DFT results

WC predicts that Mg2C3 (C2/m) has a calculated widest gap near the Fermi level of 1.584 eV and a calculated gap between filled and empty levels of 1.584 eV.

DFT-r2SCAN gives a neutral vacant Mg site (Vac_Mg) in Mg₃Y₃IrCuZn (P3, trigonal) (27 atoms/cell) a density of states within about 0.4 eV of the Fermi level of 0.738 states/eV per atom.

LAK predicts that a neutral Al-on-V antisite (site 1 of 2) in MgV4AlC2 (P-6m2) (32-atom cell, from the pure elements) (remark: doubtful: it includes the strain energy of another functional's geometry) has a formation energy of 1.51 eV.

DFT-r2SCAN predicts that hexagonal gallium(III) sulfide has a formation energy of -0.84 eV per atom. Experiment gives Ga2S3 (Cc) a formation enthalpy of -1.065 eV/atom (298 K).

DFT-r2SCAN predicts that ScPtAgZn (110) (F4̄3m, cubic) (9.0 Å thick film) has a work function of 4.08 eV.

DFT-HSE06 gives a neutral vacant Sr site (Vac_Sr) (site 2 of 2) in Sr₂Au₃Ag (Cm, monoclinic) (24-atom cell, μi = μi(pure element)) (remark: doubtful: it includes the strain energy of another functional's geometry) a formation energy of 2.77 eV.

DFT-PBEsol gives S-site Br (Br_S) (next to 1 Ag and 3 Ni) in Ni₆AgS₈ (R3̄, rhombohedral) (1 in every 16 substituted) a density of states within about 0.4 eV of the Fermi level of 0.597 states/eV per atom.

DFT-r2SCAN predicts that Te-site Bi (Bi_Te) (site 1 of 3) in Mo₂V₂S₅Te₃ (P3m1, trigonal) (1 in every 9 substituted) has a density of states within about 0.4 eV of the Fermi level of 0.341 states/eV per atom, a spin polarisation near the Fermi level of -6.38 %, a net spin moment of the cell of 6.009 μB and a largest spin moment on one atom of 1.137 μB.

HISS gives Hf₃NbN₄ (112̄0) (R3̄m, rhombohedral) (6.3 Å thick film) a calculated band gap of 0.00 eV.

DFT-HSE06 predicts that the (010) surface of Ta3W2Mo3 (Immm) (4.5 Å film) has a work function of 4.66 eV.

TM gives FeCo₅ (110) (P4/mmm, tetragonal) (6.9 Å thick film) a net magnetic moment of 1.93 μB per atom.

vdW-DF2 gives a neutral vacant Pt site (Vac_Pt) in MgZr₂Pt₂ (P4/mbm, tetragonal) (30-atom cell, μi = μi(pure element)) (remark: doubtful: it includes the strain energy of another functional's geometry) a formation energy of 2.39 eV.

DFT-r2SCAN gives ZnTa₂N₄ (Fd3̄m, cubic) a formation energy of -0.99 eV per atom.

DFT (LDA) predicts that Sn substituting for P (next to 4 Ga) in Ga2Al4N3P3 (P3m1) (1 in 12) (remark: doubtful: it includes the strain energy of another functional's geometry) has a substitution energy of 2.32 eV.

r²SCAN+D3(BJ) gives Ti substituting for Hg in Cu2HgSnTe4 (I-42m) (1 in 4) (remark: doubtful) a net spin moment of the cell of 0.444 μB and a largest spin moment on one atom of 0.681 μB.

DFT-PBEsol predicts that a (11-20) film of NiSnBi (about 8 Å thick (on the ordered crystal's own axes), with Pb for the outermost Sn) (remark: doubtful) has a density of states within about 0.2 eV of the Fermi level of 0.541 states/eV per atom.

evGW@r²SCAN predicts that a neutral Zr-on-Sn antisite (Zr_Sn) in Ba₂ZrSnO₆ (Fm3̄m, cubic) (40 atoms/cell) has a calculated widest gap near the Fermi level of 6.017 eV and a calculated gap between filled and empty levels of 6.017 eV. As measured, undoped BaZr0.5Sn0.5O3 (alloy, Pm-3m) has a band gap of 4.2 eV (UV-vis diffuse reflectance at room temperature).

rev-vdW-DF2 predicts that TaMoS₂Se₂ (P2/m, monoclinic) has a formation energy of -0.92 eV per atom.

HISS gives Ca-site Sb (Sb_Ca) in a sheet of CaFAt (1 in every 8 substituted) (remark: doubtful) an electron affinity of 4.09 eV.

DFT-r2SCAN gives LiCu₃AgZn₄ (Imm2, orthorhombic) a density of states within about 0.4 eV of the Fermi level of 0.256 states/eV per atom and an energy of mixing from LiAg4Zn4 and LiCu4Zn4 in the I4/mmm structure of 20.08 meV/atom.

DFT-r2SCAN predicts that Y substituting for Au in A15 Ta3Au (Pm-3n) (1 in 8) has a substitution energy of 2.28 eV.

r²SCAN+rVV10 gives a sheet of ordered SnS₀.₅Se₀.₅ (Pmc2₁, orthorhombic) (4L) a cleavage energy of 0.50 J/m².

DFT-HSE06 gives Ti-site Mn (Mn_Ti) (site 2 of 2) in Ti₃CrN₄ (Pmmm, orthorhombic) (1 in every 12 substituted) a substitution energy of 2.47 eV.

DFT-HSE06 gives WCr (001) (P4/nmm, tetragonal) (12.0 Å thick film) a calculated band gap of 0.00 eV.